Computed values

We ran PBEsol on delta-TaNi3 (-2.4% uniaxial strain along [001]) and found that its atomic volume is 11.8 Å^3/atom. In experiments on unstrained TaNi3 (Pmmn), the volume is 12.22 Å³/atom (diffraction).

When TlAl2CAs in P4mm is calculated with revTPSS, the atomic volume is 20.5 Å^3/atom.

We ran CHGNet 0.3.0 (machine-learned potential) on orthorhombic TiGeSi in Fdd2, orthorhombic (at 1.5 GPa) and found that its atomic volume is 15.0 Å^3/atom.

We ran LDA on orthorhombic iron diselenide (remark: doubtful) and found that its atomic volume is 15.7 Å^3/atom. In experiments on it, the volume is 16.58 Å³/atom (diffraction).

When monoclinic CoPd2Ni in Cm, monoclinic is calculated with PBEsol, the atomic volume is 12.7 Å^3/atom.

When rhombohedral ordered In0.5Ga0.5P in R3m, rhombohedral is calculated with GFN1-xTB (tight binding), the atomic volume is 24.1 Å^3/atom.

When tetragonal BaSr3V4O12 in P4/mmm, tetragonal is calculated with PBE+U, the atomic volume is 12.2 Å^3/atom.

When trigonal W2Mo2S7Se in P3m1, trigonal is calculated with r2SCAN+D3(BJ), the atomic volume is 18.2 Å^3/atom.

We ran PBEsol on trigonal Sn2Si4C5Ge in P3m1, trigonal (+2.4% biaxial strain in the (10-10) plane) and found that its atomic volume is 14.1 Å^3/atom.

We ran PBEsol+D3(BJ) on wurtzite indium arsenide in P63mc, hexagonal and found that its atomic volume is 27.9 Å^3/atom. As measured, InAs (F-43m) has a volume of 27.79 Å³/atom (diffraction).

When tetragonal NbRu (at 20 GPa) is calculated with PBEsol, the atomic volume is 14.4 Å^3/atom. Experiment gives NbRu (P4/mmm) at ambient pressure a volume of 15.88 Å³/atom (diffraction).

When ZnZrCSe in P3m1 is calculated with PBE, the atomic volume is 20.0 Å^3/atom.